DFT results

SmRu2Si2 (I4/mmm), (100) surface, 4.2 Å film / PBEsol+SOC / surface energy: 2.19 J m-2
RuNiCu2 (R3m), (11-20) surface, 6.4 Å film / r2SCAN / spin polarization near the Fermi level: -14.80 % / maximum site-projected spin moment: 1.208 μB
Ta2FeIr2NiZn2 (P-4m2), neutral Ni vacancy, 32-atom cell, from the pure elements / BEEF-vdW (remark: doubtful: it includes the strain energy of another functional's geometry) / defect formation energy: 1.57 eV
Ca6Mg2O (Fm-3m), (1 1 1)-oriented surface, 11.7-Å-thick slab / HISS / calculated energy band gap: 0.00 eV
In2BAs3 (P3m1), neutral B vacancy defect (site 2 of 2), 48-atom cell, chemical potentials of the pure elements / PBEsol (remark: doubtful) / defect formation energy: -0.99 eV
Ni4GeSi (Pmn2_1), (1 0 0)-oriented surface, 5.6-Å-thick slab / PBEsol / WF: 4.95 eV
BaAg2GeS4 (I222), (0 0 1)-oriented surface, 8.0-Å-thick slab / r2SCAN / surface energy: 0.35 J m-2
Y3Au2Ag (P4/mmm), neutral Ag vacancy defect, 24-atom simulation cell / r2SCAN / average DOS within approximately ±0.4 eV of the Fermi level: 0.685 states/eV per atom
Zr4Ti4Cu3Ag (Cm) / PET-OMat-S (machine-learned potential) / B_0: 107 GPa
Ti5Nb3C4 (Cm), neutral Ti vacancy defect (site 3 of 4), 24-atom cell, chemical potentials of the pure elements / WC (remark: doubtful: it includes the strain energy of another functional's geometry) / defect formation energy: 4.58 eV
Zr4NiGa (I422), neutral Ni-on-Zr antisite, 24-atom simulation cell / r2SCAN / mean radial displacement of the defect's first coordination shell (positive outward): -0.038 Å / maximum host-atom displacement: 0.305 Å
In2Ga4As5Sb (C2), substitutional P on the As site (site 1 of 3), substitution level 1/10 / LDA / calculated HOMO-LUMO gap: 0.017 eV
Pd3NiGa4 (R3) / r2SCAN+rVV10 / average DOS within approximately ±0.4 eV of the Fermi level: 0.298 states/eV per atom
Si8CGe7 (Pmm2), substitutional Ga on the Si site (site 4 of 6), substitution level 1/16 / HSE06 / calculated HOMO-LUMO gap: 0.000 eV
Sr2Rh2GeSi (P4mm), substitutional Eu on the Sr site (next to 4 Rh and 4 Si), substitution level 1/8 / HSE06 / average DOS within approximately ±0.4 eV of the Fermi level: 0.413 states/eV per atom / spin polarization near the Fermi level: -2.80 % / total magnetic moment per cell: 7.285 μB / maximum site-projected spin moment: 7.011 μB
V4Mo5 (I4/mmm), (1 1 0)-oriented surface, 19.4-Å-thick slab / r2SCAN / WF: 4.65 eV
TiPdNiAu (I-4m2), (100) surface, 5.8 Å film / PET-OMat-S (machine-learned potential) / surface energy: 1.85 J m-2
Nb4W3Mo4, slab cut parallel to the (110) plane, thickness: approx. 9 Å, indexing: ordered cell, substitution: Co for outermost W / HSE06 / net spin moment: 0.14 μB per atom
Ti5Si3 (I4/mcm), neutral B in an interstitial position, supercell size: 32 atoms, chemical potential limit: Si-rich / r2SCAN / defect formation energy: 0.57 eV
Mo3Cr4 (I4/mmm), (110) surface, 10.5 Å film / r2SCAN / average distance from each atom to its closest neighbor: 2.449 Å / slab thickness d between the centres of the outermost atoms: 8.554 Å / closest atom–atom distance: 2.334 Å
CsYbS2 (R-3m), As substituting for S, 1 in 14 / EV93 (remark: 4f levels left out; 4f moments left out) / total magnetic moment per cell: 0.995 μB / maximum site-projected spin moment: 0.319 μB
CaHf3Pd12 (P4/mmm), neutral Hf vacancy (site 2 of 2), 32-atom cell, from the pure elements / PET-MAD-S 1.6 (machine-learned potential) / defect formation energy: 4.59 eV
Sc3ZrGa12 (P4/mmm), neutral Ga vacancy defect (site 3 of 5), 32-atom cell, chemical potentials of the pure elements / r2SCAN+rVV10 / defect formation energy: 0.70 eV
RbVO3 (Pbcm), (0 1 0)-oriented surface, 5.7-Å-thick slab / PBEsol / surface energy: 0.22 J m-2
FeB (Cmcm), Bi substituting for Fe, 1 in 12 / HSE06 / average DOS within approximately ±0.4 eV of the Fermi level: 0.224 states/eV per atom / spin polarization near the Fermi level: -31.88 % / total magnetic moment per cell: 30.57 μB / maximum site-projected spin moment: 3.087 μB
spinel Mg2GeO4, substitutional Sn on the Ge site, substitution level 1/8 / vdW-DF3-opt1 (remark: doubtful: it includes the strain energy of another functional's geometry) / substitution energy: 0.60 eV
Mg2AgGaSe4 (I-42m), (100) surface, 8.9 Å film / HSE06 / E_vac − E_CBM: 4.49 eV
γ2-Mn5Al8 (R3m), Cu substituting for Mn (next to 7 Al and 5 Mn), 1 in 10 / PBEsol+DMFT / largest local d moment surviving at long times in the paramagnet: 2.481 μB / maximum instantaneous local moment of a d shell: 2.941 μB
ErMn2Si2 (I4/mmm) / PBEsol / a-axis lattice constant: 3.833 Å / c-axis length: 10.20 Å [measured: a = 3.896, c = 10.415 Å]
SrCaMgP2 (Cmc21), (010) surface, 8.2 Å film / r2SCAN+D3(BJ) / surface energy: 1.08 J m-2
Ti3Ga (Pmmn) / r2SCAN / average DOS within approximately ±0.2 eV of the Fermi level: 0.765 states/eV per atom
EuMg2Sb2 (P-3m1) / r2SCAN / average DOS within approximately ±0.4 eV of the Fermi level: 1.034 states/eV per atom / spin polarization near the Fermi level: 98.59 % / maximum site-projected spin moment: 6.924 μB